Calculated properties

formula, space group, system, expt., theory, remark, result
tetragonal Cu2CaO2 (copper calcium oxide), I41/amd, "N-on-O substitution, 25% N", -, HSE06, -, calculated largest spacing between adjacent energy levels near the Fermi level 1.231 eV; calculated highest occupied to lowest unoccupied eigenvalue gap 0.143 eV; net magnetic moment of the simulation cell (spin only) 0.999 Bohr magnetons; maximum site-projected spin moment 0.206 Bohr magnetons
cubic Cs2ReCl6 (cesium rhenium chloride), Fm-3m, "Te-on-Cl substitution, 1 in 24", -, HSE06, doubtful, calculated largest spacing between adjacent energy levels near the Fermi level 0.844 eV; calculated highest occupied to lowest unoccupied eigenvalue gap 0.844 eV; net magnetic moment of the simulation cell (spin only) 3 Bohr magnetons; maximum site-projected spin moment 2.574 Bohr magnetons
rhombohedral ordered Mg0.6Zn0.4O, R-3m, "Ga-on-Zn substitution, 1 in 8", -, r2SCAN, -, calculated largest spacing between adjacent energy levels near the Fermi level 2.820 eV; calculated highest occupied to lowest unoccupied eigenvalue gap 0.000 eV
trigonal InAl2Sb2As, P3m1, "neutral vacant Sb site (next to 3 Al and 1 In), 24-atom cell", -, mBJ, "doubtful: the moment doesn't fit the electron count, so bands are partly filled on this k-mesh", calculated largest spacing between adjacent energy levels near the Fermi level 0.229 eV; calculated highest occupied to lowest unoccupied eigenvalue gap 0.000 eV
rhombohedral ordered MgTe0.25Se0.75, R3m, "neutral vacant Se site (site 1 of 3), under -3% of biaxial strain in the (0001) plane (on the ordered crystal's own axes), 32-atom cell", -, r2SCAN, -, calculated largest spacing between adjacent energy levels near the Fermi level 1.536 eV; calculated highest occupied to lowest unoccupied eigenvalue gap 1.536 eV
Ge5Si3, P3m1, -, -, HSE06@PBE, -, calculated largest spacing between adjacent energy levels near the Fermi level 0.898 eV; calculated highest occupied to lowest unoccupied eigenvalue gap 0.898 eV
trigonal ordered InSe0.75S0.25, P3m1, "Hg-on-In substitution (site 3 of 4), 1 in 16", -, PBE+D3(BJ), -, calculated largest spacing between adjacent energy levels near the Fermi level 0.211 eV
GaAl4P4As, Cm, "neutral Al vacancy (site 4 of 4), 30-atom cell", -, mBJ, -, calculated largest spacing between adjacent energy levels near the Fermi level 1.356 eV; calculated highest occupied to lowest unoccupied eigenvalue gap 0.325 eV
monoclinic ordered KTa0.5Nb0.5O3, C2, -, KTa0.5Nb0.5O3 (alloy): band gap 3.6 eV, WC, -, calculated largest spacing between adjacent energy levels near the Fermi level 1.681 eV; calculated highest occupied to lowest unoccupied eigenvalue gap 1.681 eV
A-type Y2O3, P-3m1, -, "Y2O3 (cubic, Ia-3): band gap 5.6 eV", r2SCAN, -, calculated largest spacing between adjacent energy levels near the Fermi level 4.727 eV; calculated highest occupied to lowest unoccupied eigenvalue gap 4.727 eV
rhombohedral ZrSiC2, R3m, "N-on-C substitution (3-fold site), 1 in 14", -, PBEsol, -, calculated largest spacing between adjacent energy levels near the Fermi level 1.181 eV; calculated highest occupied to lowest unoccupied eigenvalue gap 0.000 eV
monoclinic GeSi2, Cm, -, -, GFN1-xTB (tight binding), -, calculated largest spacing between adjacent energy levels near the Fermi level 0.291 eV; calculated highest occupied to lowest unoccupied eigenvalue gap 0.291 eV
monoclinic BaSnP2O8, C2/m, -, "optical gap 3.65 eV (UV absorption edge, UV-Vis absorption)", revPBE, -, calculated largest spacing between adjacent energy levels near the Fermi level 4.200 eV; calculated highest occupied to lowest unoccupied eigenvalue gap 4.200 eV
orthorhombic ordered Sc0.75In0.25N, Pmmm, "neutral vacant In site, 32-atom cell", -, PBEsol, "doubtful: the moment doesn't fit the electron count, so bands are partly filled on this k-mesh", calculated largest spacing between adjacent energy levels near the Fermi level 0.404 eV; calculated highest occupied to lowest unoccupied eigenvalue gap 0.000 eV
CdTe, I-4m2, under +0.75% of biaxial strain in the (001) plane, unstrained CdTe (F-43m): band gap 1.56 eV (0 K), SCAN, -, calculated largest spacing between adjacent energy levels near the Fermi level 0.978 eV; calculated highest occupied to lowest unoccupied eigenvalue gap 0.978 eV
monoclinic ordered Ga0.8Al0.2P0.2As0.8, Cm, "neutral P antisite on the As site (site 4 of 4), 30-atom cell", -, r2SCAN, -, calculated largest spacing between adjacent energy levels near the Fermi level 1.345 eV; calculated highest occupied to lowest unoccupied eigenvalue gap 1.345 eV
orthorhombic BaPbZr2O6 (barium lead zirconium oxide), Amm2, -, -, HSE06@PBE, -, calculated largest spacing between adjacent energy levels near the Fermi level 5.114 eV; calculated highest occupied to lowest unoccupied eigenvalue gap 5.114 eV
SnSi3C4, P-43m, "B substituting for C, 1 in 16", -, PBE, -, calculated largest spacing between adjacent energy levels near the Fermi level 1.103 eV; calculated highest occupied to lowest unoccupied eigenvalue gap 0.000 eV
tetragonal LiInO2 (lithium indium oxide), P4/nmm, "Mg-on-Li substitution, under +1.5% of biaxial strain in the (001) plane (on the ordered crystal's own axes), 25% Mg", "undoped LiInO2 (tetragonal, I41/amd): band gap 4.0 eV (powder, UV-vis diffuse reflectance)", rVV10, -, calculated largest spacing between adjacent energy levels near the Fermi level 1.374 eV; calculated highest occupied to lowest unoccupied eigenvalue gap 0.000 eV
trigonal ordered In0.25Ga0.75Se, P3m1, "Si-on-Ga substitution (site 2 of 3), 1 in 12", -, PBE+D3(BJ), -, calculated largest spacing between adjacent energy levels near the Fermi level 0.387 eV; calculated highest occupied to lowest unoccupied eigenvalue gap 0.000 eV
monoclinic ordered Hf0.5Zr0.5O2, P21/m, -, -, PBEsol, -, calculated largest spacing between adjacent energy levels near the Fermi level 4.214 eV; calculated highest occupied to lowest unoccupied eigenvalue gap 4.214 eV
15R-SiC, -, "B-on-C substitution (site 3 of 5), 1 in 20", "undoped SiC (15R, R3m): band gap 3.0 eV (indirect)", PBEsol, -, calculated largest spacing between adjacent energy levels near the Fermi level 1.218 eV; calculated highest occupied to lowest unoccupied eigenvalue gap 0.000 eV
Sr2CaO3, P-3m1, under -2.4% of biaxial strain in the (0001) plane ({111} on the underlying cubic axes), -, LDA, -, calculated largest spacing between adjacent energy levels near the Fermi level 3.160 eV; calculated highest occupied to lowest unoccupied eigenvalue gap 3.160 eV
monoclinic Ga2BP3, Cc, "neutral vacant P site (site 1 of 3), 36-atom cell", -, LDA, -, calculated largest spacing between adjacent energy levels near the Fermi level 0.511 eV; calculated highest occupied to lowest unoccupied eigenvalue gap 0.000 eV